Calculated properties

monoclinic HfSnSi2O8 [P2, No. 3] by DFT (r2SCAN) → volume 10.9 Å³/atom
WSTe [R3m] by DFT-LDA → volume 20.4 Å³/atom
TaSi3C4 [P3m1] by PET-OMAD-S (machine-learned potential) → volume 11.3 Å³/atom
rhombohedral YZnPO [R-3m, No. 166], (10-10) in-plane biaxial strain of -1.6% by DFT (PBEsol) → volume 15.7 Å³/atom
trigonal ordered Ti0.5Zr0.5S2 [P3m1, No. 156], -0.75% [11-20] uniaxial strain by PET-MAD-S 1.6+D3(BJ) (machine-learned potential) → volume 21.1 Å³/atom
monoclinic Ga4Al4N5P3 [Pm, No. 6] by PET-OMat-S (machine-learned potential) → volume 14.3 Å³/atom
rhombohedral Ga3AlAsSb3 [R3m, No. 160] by DFT (PBEsol) → volume 27.1 Å³/atom
orthorhombic RhCuAl4 [Cmmm, No. 65], under 10 GPa pressure by DFT (r2SCAN) → volume 15.2 Å³/atom
monoclinic ordered In2S2.5Se0.5 [C2, No. 5], under 2 GPa pressure by CHGNet 0.3.0+D3(BJ) (machine-learned potential) (remark: doubtful: it relaxed to a cell whose proportions differ from the given one's by over 8%) → volume 22.0 Å³/atom
monoclinic HfNb2N3 [P2/m, No. 10], under 5 GPa pressure by PET-OMat-S (machine-learned potential) → volume 11.1 Å³/atom
orthorhombic ordered Ge0.7Si0.3 [Imm2, No. 44] by SevenNet-l3i5 (machine-learned potential) → volume 22.6 Å³/atom
wurtzite AlN, -1.5% [11-20] uniaxial strain by MEAM (force field) → volume 10.4 Å³/atom [expt.: unstrained AlN (P63mc): volume = 10.43 Å³/atom (diffraction)]
tetragonal ordered Si0.5Sn0.5 [I-4m2, No. 119], under 2 GPa pressure by GFN1-xTB (tight binding) → volume 18.6 Å³/atom
trigonal TaW3S4Se4 [P3m1, No. 156] by GFN1-xTB (tight binding) → volume 17.8 Å³/atom
tetragonal K4PbTe3 [I4/mcm, No. 140] by DFT-LDA → volume 33.3 Å³/atom
HfNb3O8 [Cmmm], +0.8% uniaxial strain along [100] by MACE-MPA-0 (machine-learned potential) → volume 12.5 Å³/atom
tetragonal Pb3Sn2ZnS6 [P4mm, No. 99], under 0.5 GPa pressure by DFT (r2SCAN) → volume 24.7 Å³/atom
orthorhombic HfTaNbN3 [Imm2, No. 44], under 16 GPa pressure by PET-OMat-S (machine-learned potential) → volume 10.7 Å³/atom
hcp Fe by DFT (PBE) → volume 10.2 Å³/atom [expt.: Fe (Im-3m): volume = 11.70 Å³/atom (8 K, diffraction)]
trigonal TiS2 [P-3m1, No. 164], (0001) in-plane biaxial strain of -3% by PBE+D3(BJ) → volume 17.1 Å³/atom [expt.: unstrained TiS2 (P-3m1): volume = 19.14 Å³/atom (diffraction)]
tetragonal MnNi3 [P4/mmm, No. 123] by DFT (PBE) → volume 11.2 Å³/atom [expt.: MnNi3 (Pm-3m): volume = 11.60 Å³/atom (diffraction)]
ZrSiO4 [I41/amd], -1.5% biaxial strain in the (100) plane by DFT (PBE) → volume 11.0 Å³/atom [expt.: unstrained ZrSiO4 (I41/amd): volume = 10.88 Å³/atom (diffraction)]
tetragonal SiO2 [I4_1/amd, No. 141], -2.4% [100] uniaxial strain by SevenNet-0+D3(BJ) (machine-learned potential) → volume 8.5 Å³/atom [expt.: unstrained SiO2 (P3121): volume = 12.62 Å³/atom (diffraction)]
orthorhombic Se2MoO9 [Cmmm, No. 65], under 9 GPa pressure by MACE-MPA-0 (machine-learned potential) → volume 12.9 Å³/atom